{"compound": "BiVAl₂O₆ (bismuth vanadium aluminum oxide)", "space_group": "R3", "method": "PET-OMat-S (machine-learned potential)", "lowest optical phonon at the zone centre (negative if imaginary) [cm⁻¹]": 129.6}
{"compound": "Pb₂HfRuO₆ (lead hafnium ruthenium oxide)", "space_group": "C2/m", "method": "SevenNet-l3i5 (machine-learned potential)", "lowest optical phonon at the zone centre (negative if imaginary) [cm⁻¹]": 31.29}
{"compound": "Hf₂SSeSi₂", "space_group": "P4mm", "system": "uniaxial strain ∥ [001]: +0.5%", "method": "MACE-MPA-0 (machine-learned potential)", "lowest optical phonon at the zone centre (negative if imaginary) [cm⁻¹]": 91.79}
{"compound": "TlAlPAs", "space_group": "P3m1", "method": "PBE+D3(BJ)", "lowest optical phonon at the zone centre (negative if imaginary) [cm⁻¹]": 44.55}
{"compound": "Pb6SnSe7", "space_group": "R-3", "method": "SevenNet-0 (machine-learned potential)", "lowest optical phonon at the zone centre (negative if imaginary) [cm⁻¹]": 18.08}
{"compound": "C₂SiTi", "space_group": "P6₃mc", "system": "at the lattice parameters of HfSiC₂", "method": "PBEsol", "lowest optical phonon at the zone centre (negative if imaginary) [cm⁻¹]": 110.6}
{"compound": "Cd₃Zn₂S₅ (cadmium zinc sulfide)", "space_group": "I4/mmm", "method": "PBEsol", "lowest optical phonon at the zone centre (negative if imaginary) [cm⁻¹]": -90.34}
{"compound": "WTiC₂ (tungsten titanium carbide)", "space_group": "P3m1", "method": "PET-OMat-S (machine-learned potential)", "lowest optical phonon at the zone centre (negative if imaginary) [cm⁻¹]": 57.08}
{"compound": "intermetallic LiMg", "space_group": "P-6m2", "system": "ε_biax = +0.75% in the (10-10) plane", "method": "PBE", "lowest optical phonon at the zone centre (negative if imaginary) [cm⁻¹]": 139.0}
{"compound": "SiO2", "space_group": "P213", "method": "PBE", "lowest optical phonon at the zone centre (negative if imaginary) [cm⁻¹]": -28.77, "mean electronic relative permittivity": 2.184, "long-wavelength refractive index (mean over directions)": 1.478, "birefringence (extraordinary less ordinary index)": 0.000, "observed": "SiO2 (amorphous): electronic permittivity = 2.25; SiO2 (quartz, P3121): refractive index = 1.553 (at 589.3 nm, 293 K), size of the birefringence = 0.009 (approximate value)"}
{"compound": "MgPbPt₆O₈ (magnesium lead platinum oxide)", "space_group": "Pm-3", "method": "MACE-MPA-0 (machine-learned potential)", "lowest optical phonon at the zone centre (negative if imaginary) [cm⁻¹]": 73.61}
{"compound": "tantalum monoarsenide", "space_group": "I4₁md", "method": "r²SCAN", "lowest optical phonon at the zone centre (negative if imaginary) [cm⁻¹]": 123.3}
{"compound": "Na₂AgI₃ (sodium silver iodide)", "space_group": "P-3m1", "system": "ε_biax = +0.8% in the (0001) plane", "method": "PBEsol", "lowest optical phonon at the zone centre (negative if imaginary) [cm⁻¹]": 40.26}
{"compound": "Ge₇Si", "space_group": "P3m1", "system": "ε_biax = +3% in the (0001) plane", "method": "Tersoff (force field)", "lowest optical phonon at the zone centre (negative if imaginary) [cm⁻¹]": 70.37}
{"compound": "Ge₉Si", "space_group": "I-4m2", "system": "applied [100]–[001] shear of +2.25%", "method": "Tersoff (force field)", "lowest optical phonon at the zone centre (negative if imaginary) [cm⁻¹]": 81.28}
{"compound": "magnesium germanium nitride", "space_group": "P3m1", "system": "ε_biax = +3% in the (0001) plane, all other strains zero", "method": "RPBE", "lowest optical phonon at the zone centre (negative if imaginary) [cm⁻¹]": 159.7}
{"compound": "GeSi₁₄Sn", "space_group": "P-42m", "method": "PBE", "lowest optical phonon at the zone centre (negative if imaginary) [cm⁻¹]": 85.68}
{"compound": "titanium orthosilicate", "space_group": "I4₁md", "method": "PBE", "remark": "doubtful", "lowest optical phonon at the zone centre (negative if imaginary) [cm⁻¹]": -100.8}
{"compound": "W₃MoO₁₂ (tungsten molybdenum oxide)", "space_group": "P4", "system": "ε_biax = -3% in the (001) plane", "method": "PET-OMAD-S (machine-learned potential)", "lowest optical phonon at the zone centre (negative if imaginary) [cm⁻¹]": -41.25}
{"compound": "Cd2HgS3", "space_group": "I-4m2", "method": "revPBE", "lowest optical phonon at the zone centre (negative if imaginary) [cm⁻¹]": 32.19}
{"compound": "β-lithium aluminide", "space_group": "Fd-3m", "system": "ε_biax = -1% in the (111) plane", "method": "PBEsol", "lowest optical phonon at the zone centre (negative if imaginary) [cm⁻¹]": 272.0}
{"compound": "BrIn₂P", "space_group": "R3m", "method": "PET-OMAD-S+D3(BJ) (machine-learned potential)", "lowest optical phonon at the zone centre (negative if imaginary) [cm⁻¹]": 27.67}
{"compound": "HfMoN2", "space_group": "P-6", "method": "PET-OMat-S (machine-learned potential)", "lowest optical phonon at the zone centre (negative if imaginary) [cm⁻¹]": 132.1}
{"compound": "tetragonal perovskite barium titanium oxide", "system": "uniaxial strain ∥ [001]: +0.5%", "method": "PBE", "lowest optical phonon at the zone centre (negative if imaginary) [cm⁻¹]": -117.0, "mean electronic relative permittivity": 5.867, "long-wavelength refractive index (mean over directions)": 2.422, "birefringence (extraordinary less ordinary index)": -0.211, "observed": "unstrained BaTiO3 (perovskite, P4mm): refractive index = 2.4; unstrained BaTiO3 (tetragonal perovskite, P4mm): electronic permittivity = 5.3 (single crystal, ellipsometry); unstrained BaTiO3 (tetragonal, P4mm): size of the birefringence = 0.055 (single crystal, at 589 nm, 298 K, optically negative, nc < na)"}